Calculated properties

Crystal, Space group, System, Functional, Remark, Result, expt.
tetragonal CsI2F, "P4/mmm, No. 123", -, hybrid DFT (HSE06), -, lattice parameter a 4.482 Å; length of lattice vector c 7.939 Å; calculated density 4.225 g/cm^3; average nearest-neighbor distance ⟨d_NN⟩ 2.750 Å; mean I–neighbor distance (2 nearest neighbors) 2.664 Å, -
VNi5, -, "(110) film, ~9 Å thick ({311} of the parent cubic lattice)", DFT (PBEsol), -, lattice parameter a 4.292 Å; unit-cell parameter b 4.960 Å; average nearest-neighbor distance ⟨d_NN⟩ 2.399 Å; distance between the outermost atomic planes 8.180 Å, -
Co7Al, Fm-3m, "Rh substituting for Co (next to 12 Co), 1 in 28", DFT (r2SCAN), -, lattice parameter a 7.108 Å; mean dopant–neighbour distance over the 12 closest atoms 2.546 Å; relative change in volume per atom 1.033 %, -
tetragonal NiCu6Zn, "P4/mmm, No. 123", -, DFT (r2SCAN), -, lattice parameter a 5.085 Å; length of lattice vector c 3.571 Å; calculated density 9.087 g/cm^3; average nearest-neighbor distance ⟨d_NN⟩ 2.517 Å; mean Cu–neighbor distance (12 nearest neighbors) 2.537 Å, -
monoclinic HfPt3Pd4, "C2/m, No. 12", "Mn atom occupying a Hf lattice site, substitution level 1/4", DFT (r2SCAN), -, lattice parameter a 16.25 Å; unit-cell parameter b 3.995 Å; length of lattice vector c 3.911 Å; mean dopant–neighbour distance over the 12 closest atoms 2.774 Å; relative change in volume per atom -0.881 %, -
hexagonal Mn4SnSb3, "P-6m2, No. 187", "Pb atom occupying a Sn lattice site, substitution level 1/4", DFT (PBEsol), -, lattice parameter a 4.005 Å; length of lattice vector c 10.86 Å; mean dopant–neighbour distance over the 6 closest atoms 2.732 Å; relative change in volume per atom 0.649 %, -
cubic Fr2ScInBr6, "Fm-3m, No. 225", -, DFT (r2SCAN), -, lattice parameter a 11.59 Å, -
Co2NiCu3Al6, Cm, "Zn substituting for Cu (site 2 of 3), 1 in 9", DFT (PBEsol), -, lattice parameter a 8.179 Å; unit-cell parameter b 5.800 Å; length of lattice vector c 6.487 Å; mean dopant–neighbour distance over the 14 closest atoms 2.701 Å; relative change in volume per atom 0.638 %, -
Zr2CoNiSb2, Fdd2, -, DFT (r2SCAN), -, lattice parameter a 8.613 Å; unit-cell parameter b 8.614 Å; length of lattice vector c 12.18 Å, -
orthorhombic ordered Hg0.5Zn0.5S, "Pna21, No. 33", -, DFT (r2SCAN), -, lattice parameter a 6.877 Å; unit-cell parameter b 8.000 Å; length of lattice vector c 6.548 Å, -
tetragonal ScTiPd2, "P4/mmm, No. 123", -, DFT (r2SCAN), -, lattice parameter a 3.177 Å; length of lattice vector c 6.689 Å, -
Mg2InCr3S8, R-3m, "Ni substituting for Cr, 1 in 6", DFT (r2SCAN), not the ground state, lattice parameter a 7.245 Å; length of lattice vector c 18.07 Å; mean dopant–neighbour distance over the 6 closest atoms 2.405 Å; relative change in volume per atom -0.775 %, -
monoclinic Sc4GeAsTe2, "P2/m, No. 10", -, DFT (r2SCAN), -, lattice parameter a 6.931 Å; unit-cell parameter b 3.998 Å; length of lattice vector c 7.066 Å, -
Sc2IrO6, P42/mnm, -, DFT (r2SCAN), -, lattice parameter a 4.719 Å; length of lattice vector c 9.419 Å; calculated density 5.987 g/cm^3; average nearest-neighbor distance ⟨d_NN⟩ 1.949 Å; closest atom–atom distance 1.887 Å, -
orthorhombic AgC2N3, "Pnma, No. 62", "As atom occupying a C lattice site (site 2 of 2), substitution level 1/16", DFT (r2SCAN), -, lattice parameter a 16.48 Å; unit-cell parameter b 3.574 Å; length of lattice vector c 6.076 Å; mean dopant–neighbour distance over the 2 closest atoms 1.767 Å; relative change in volume per atom 2.409 %, -
InGa5S6, P3m1, "Pb substituting for In, 1 in 4", r²SCAN+D3(BJ), -, lattice parameter a 3.639 Å; length of lattice vector c 23.59 Å; mean dopant–neighbour distance over the 4 closest atoms 2.674 Å; relative change in volume per atom 0.869 %, -
monoclinic Y4N2STe2, "C2/m, No. 12", -, DFT (r2SCAN), -, lattice parameter a 13.88 Å; unit-cell parameter b 4.022 Å; length of lattice vector c 10.44 Å; calculated density 5.097 g/cm^3; average nearest-neighbor distance ⟨d_NN⟩ 2.439 Å; β (conventional cell) 131.4 °, -
NiAu2Zn2, -, "(001) film, roughly 11 angstroms thick, using the ordered phase's crystallographic axes", DFT (PBEsol), -, lattice parameter a 2.938 Å; unit-cell parameter b 9.265 Å; average nearest-neighbor distance ⟨d_NN⟩ 2.525 Å; distance between the outermost atomic planes 8.687 Å, -
trigonal AgAlS2, "P3m1, No. 156", -, DFT (r2SCAN), -, lattice parameter a 3.513 Å; length of lattice vector c 6.848 Å, "a = 3.5, c = 6.84 Å (diffraction)"
LaRhP, I41md, "Sb substituting for P, 1 in 10", DFT (r2SCAN), -, lattice parameter a 4.175 Å; length of lattice vector c 14.48 Å; mean dopant–neighbour distance over the 3 closest atoms 2.631 Å; relative change in volume per atom 2.304 %, -
CaCuO2, P4/mmm, "W substituting for Cu, 1 in 8", DFT (r2SCAN), -, lattice parameter a 3.893 Å; length of lattice vector c 3.167 Å; mean dopant–neighbour distance over the 4 closest atoms 1.873 Å; relative change in volume per atom 3.227 %, -
tetragonal BeCd4Te5, "I-4, No. 82", "Au atom occupying a Cd lattice site, substitution level 1/12", DFT (r2SCAN), -, lattice parameter a 10.00 Å; length of lattice vector c 6.368 Å; mean dopant–neighbour distance over the 4 closest atoms 2.741 Å; relative change in volume per atom -1.157 %, -
hexagonal La4MnOS6, "P63mc, No. 186", "F atom occupying an O lattice site, substitution level 1/4", DFT (r2SCAN), not the ground state, lattice parameter a 9.512 Å; length of lattice vector c 6.854 Å; mean dopant–neighbour distance over the 4 closest atoms 2.498 Å; relative change in volume per atom -0.144 %, -
tetragonal Pt2Ni3, "I4/mmm, No. 139", "Ga atom occupying a Pt lattice site, substitution level 1/10", DFT (r2SCAN), -, lattice parameter a 2.663 Å; length of lattice vector c 17.69 Å; mean dopant–neighbour distance over the 12 closest atoms 2.691 Å; relative change in volume per atom -0.462 %, -
hexagonal Cs4RbKAs2, "P-6m2, No. 187", -, DFT (PBEsol), -, lattice parameter a 5.966 Å; length of lattice vector c 11.28 Å; calculated density 3.848 g/cm^3; average nearest-neighbor distance ⟨d_NN⟩ 3.601 Å; mean K–neighbor distance (3 nearest neighbors) 3.445 Å, -
monoclinic ordered Ga2S1.5Te1.5, "Cm, No. 8", -, r²SCAN+D3(BJ), -, lattice parameter a 19.99 Å; unit-cell parameter b 3.650 Å; length of lattice vector c 7.023 Å; calculated density 4.983 g/cm^3; average nearest-neighbor distance ⟨d_NN⟩ 2.449 Å; β (conventional cell) 99.66 °, -
cubic In2Ge2O7, "Fd-3m, No. 227", "Sc atom occupying an In lattice site, substitution level 1/8", DFT (r2SCAN), -, lattice parameter a 9.724 Å; mean dopant–neighbour distance over the 2 closest atoms 2.090 Å; relative change in volume per atom -0.437 %, -
hexagonal Pt8ZrSn7, "P-6m2, No. 187", two solute atoms far from each other, DFT (r2SCAN), -, lattice parameter a 8.300 Å; length of lattice vector c 10.94 Å; d_min(Zr–Zr) 5.469 Å, -
orthorhombic Y2Pt4ZnGa3, "C222, No. 21", -, DFT (PBEsol), -, lattice parameter a 5.701 Å; unit-cell parameter b 5.702 Å; length of lattice vector c 11.05 Å, -
CdHg2Te3, Cc, -, DFT (r2SCAN), -, lattice parameter a 8.046 Å; unit-cell parameter b 13.95 Å; length of lattice vector c 8.035 Å, -
orthorhombic Mo5Sn, "Cmmm, No. 65", -, DFT (r2SCAN), -, lattice parameter a 4.482 Å; unit-cell parameter b 13.48 Å; length of lattice vector c 3.254 Å; calculated density 10.11 g/cm^3; average nearest-neighbor distance ⟨d_NN⟩ 2.726 Å; mean Mo–neighbor distance (8 nearest neighbors) 2.764 Å, -
orthorhombic FeNi5B6, "Amm2, No. 38", "Al atom occupying a B lattice site (site 1 of 4), substitution level 1/18", DFT (r2SCAN), -, lattice parameter a 9.111 Å; unit-cell parameter b 2.902 Å; length of lattice vector c 7.419 Å; mean dopant–neighbour distance over the 2 closest atoms 2.096 Å; relative change in volume per atom 3.342 %, -